{"formula": "tetragonal EuSiF6", "sg": "P4_2/mcm, No. 132", "xc": "r2SCAN+U, with Eu²⁺ and U = 5 eV", "lowest empty 4f level in r2SCAN+U [eV]": 14.9, "energy position of the topmost occupied 4f state from r²SCAN+U [eV]": 3.9}
{"formula": "wurtzite BeO", "xc": "GGA-PBE", "modulus of rigidity [GPa]": 154, "Young's modulus E [GPa]": 371, "measured": "shear modulus = 168 GPa (isotropic average of measured elastic constants), Young's modulus = 310 GPa (wurtzite, ceramic, 298 K)"}
{"formula": "rhombohedral Y2Fe3Ir", "sg": "R-3m, No. 166", "xc": "GGA-PBE", "largest site-resolved magnetic moment [μB]": 2.32, "saturation magnetisation μ_0M_s [T]": 0.72, "absolute DOS spin polarization at E_F [%]": 11, "ferromagnetic stabilization energy relative to the lowest competing magnetic order [meV per magnetic atom]": 79}
{"formula": "NiCoF6", "sg": "R-3", "xc": "r²SCAN", "largest site-resolved magnetic moment [μB]": 1.70, "saturation magnetisation μ_0M_s [T]": 0.40, "ferromagnetic stabilization energy relative to the lowest competing magnetic order [meV per magnetic atom]": 33}
{"formula": "CsTl4I5", "sg": "R-3m", "xc": "GGA-PBE", "D_calc [g/cm^3]": 6.09, "E_hull (compound itself excluded from the hull) [meV/atom]": 51, "cohesion energy [eV atom⁻¹]": 2.34}
{"formula": "tetragonal RbNaO", "sg": "P4/nmm, No. 129", "xc": "an optimally tuned hybrid with spin-orbit coupling", "calculated bandgap energy [eV]": 4.7}
{"formula": "orthorhombic BaSc2OF6", "sg": "Cmmm, No. 65", "xc": "HSE06", "calculated direct gap E_g^dir [eV]": 6.42}
{"formula": "Ge3As4O12", "sg": "R3", "xc": "GGA-PBE", "E_f [eV atom⁻¹]": -1.4}
{"formula": "tetragonal Mn4FeCo2", "sg": "P4/nmm, No. 129", "xc": "r²SCAN", "volume [Å^3/atom]": 12}
{"formula": "monoclinic SeOBr2", "sg": "P2_1/c, No. 14", "xc": "r2SCAN+D4", "calculated bandgap energy [eV]": 2.1}
{"formula": "orthorhombic Ti3B4", "sg": "Immm, No. 71", "xc": "r²SCAN", "volume [Å^3/atom]": 10}
{"formula": "tetragonal MoFe3GaAl", "sg": "P4/nmm, No. 129", "xc": "r²SCAN", "remark": "the magnetic order is undecided", "largest site-resolved magnetic moment [μB]": 2.41, "saturation magnetisation μ_0M_s [T]": 0.00, "absolute DOS spin polarization at E_F [%]": 0.0}
{"formula": "orthorhombic Ba5(BO3)3Br", "sg": "C222_1, No. 20", "xc": "r²SCAN", "E_f [eV atom⁻¹]": -3.0}
{"formula": "hexagonal La3Pd3GeP2", "sg": "P6_3/mmc, No. 194", "xc": "r²SCAN", "magnetization M [μ_B/atom]": 0.0}
{"formula": "MgInPTe", "sg": "Pmn21", "xc": "HSE06", "volume [Å^3/atom]": 29}
{"formula": "monoclinic Lu2NiMnO6", "sg": "P2_1/c, No. 14", "xc": "r²SCAN", "magnetization M [μ_B/atom]": 0.0, "measured": "saturation moment per atom = 0.52 μB (2.5 K, magnetometry)"}
{"formula": "rhombohedral Na3YI6", "sg": "R-3, No. 148", "xc": "GGA-PBE", "D_calc [g/cm^3]": 3.73, "E_hull (compound itself excluded from the hull) [meV/atom]": 10, "cohesion energy [eV atom⁻¹]": 2.87}
{"formula": "Gd2CO", "sg": "R-3m", "xc": "GGA-PBE", "largest site-resolved magnetic moment [μB]": 6.86, "saturation magnetisation μ_0M_s [T]": 2.53, "absolute DOS spin polarization at E_F [%]": 84, "ferromagnetic stabilization energy relative to the lowest competing magnetic order [meV per magnetic atom]": 1}
{"formula": "tetragonal HfSnO4", "sg": "I4_1/a, No. 88", "xc": "HSE06+D3", "magnetization M [μ_B/atom]": 0.0}
{"formula": "AcOBr", "sg": "P4/nmm", "xc": "optB86b-vdW", "D_calc [g/cm^3]": 7.79, "E_hull (compound itself excluded from the hull) [meV/atom]": -202, "measured": "density = 7.9 g/cm³ (tetragonal, 298 K)"}
{"formula": "hexagonal Li4Mg3B2", "sg": "P-6m2, No. 187", "case": "spin-restricted", "xc": "r²SCAN", "D_calc [g/cm^3]": 1.32, "cohesion energy [eV atom⁻¹]": 2.72, "D(E_F) [per eV per atom]": 0.355}
{"formula": "alpha-cristobalite GeO2", "sg": "P41212", "xc": "GGA-PBE", "D_calc [g/cm^3]": 3.66, "E_hull (compound itself excluded from the hull) [meV/atom]": 7, "cohesion energy [eV atom⁻¹]": 4.91, "measured": "GeO2 (phase not stated): cohesive energy = 5.01 eV per atom (heats of formation); GeO2 (tetragonal, P42/mnm): density = 6.24 g/cm³"}
{"formula": "Gd3Ni3IrGa2", "sg": "Imma", "xc": "r²SCAN", "remark": "the magnetic order is undecided", "magnetization M [μ_B/atom]": 2.4}
{"formula": "Cs2NaYBr6 double perovskite", "xc": "GGA-PBE", "E_f [eV atom⁻¹]": -1.9}